Task: estimate the r2SCAN meta-GGA result for a (001)-oriented film of Ce2S3 (roughly 8 Å in thickness, outermost S sites occupied by Te) (remark: doubtful: so small a gap may close between the k-points).
Answer: calculated bandgap 0.05 eV

Q: What does DFT (PBEsol) give for cubic ZnCuAl4O8 (No. 216)?
A: The calculated bandgap is 0.00 eV.

Q: What does DFT (PBEsol) give for monoclinic SrGaTaO5 (No. 15)?
A: The calculated bandgap is 3.60 eV.

Task: estimate the AM05 result for monoclinic MoPt2 (No. 12).
Answer: calculated bandgap 0.00 eV

Q: What does HSE06 hybrid DFT give for the (0001) facet of rhombohedral Ba3SrPt3 (No. 148) (12.0 Å thick)?
A: The calculated bandgap is 0.00 eV.

Q: What does DFT-LDA give for the (001) facet of monoclinic Ru2GeSi (No. 4) (14.3 Å thick)?
A: The calculated bandgap is 0.00 eV.
Experimentally, bulk RuSi0.5Ge0.5 (alloy, P213) has a band gap of 0.2 eV (electrical transport).

Q: What does HSEsol give for monoclinic Y4Ga2Sn3Ge (No. 8)?
A: The calculated bandgap is 0.00 eV.

Q: What does PBEsol+DMFT give for the (100) facet of tetragonal LaRhPtAl2 (No. 129) (6.5 Å thick)?
A: The calculated bandgap is 0.00 eV.

Task: estimate the HSE06 hybrid DFT result for orthorhombic Be2Zn2STe3 (No. 25).
Answer: calculated bandgap 2.33 eV

Q: What does r2SCAN meta-GGA give for the (100) facet of tetragonal BaYBi (No. 139) (9.8 Å thick)?
A: The calculated bandgap is 0.00 eV.

Q: What does HSE06 hybrid DFT give for the (101) facet of tetragonal Rh4Pt5Zn (No. 123) (5.4 Å thick)?
A: The calculated bandgap is 0.00 eV.

Q: What does HSE06 hybrid DFT give for InAl3P4 (Pmm2)?
A: The calculated bandgap is 2.22 eV.